Simulation summary

PET-MAD-S 1.6 (machine-learned potential) predicts that Au2InBi (P4/mmm) (-1.5% uniaxial strain along [100]) has a volume of 24.4 Å³ per atom.

rev-vdW-DF2 gives antimony trioxide (Cmcm, #63) a volume of 17.1 Å³ per atom. Experiment gives Sb2O3 (Fd-3m) a volume of 17.17 Å³/atom (diffraction).

rigid-ion Morse (force field) gives CaTi2O5 (P-1, #2) a volume of 12.5 Å³ per atom.

GGA-PBEsol predicts that ordered Ga0.8Al0.2As0.6Sb0.4 (Imm2, #44) (at a pressure of 1 GPa) has a volume of 24.6 Å³ per atom.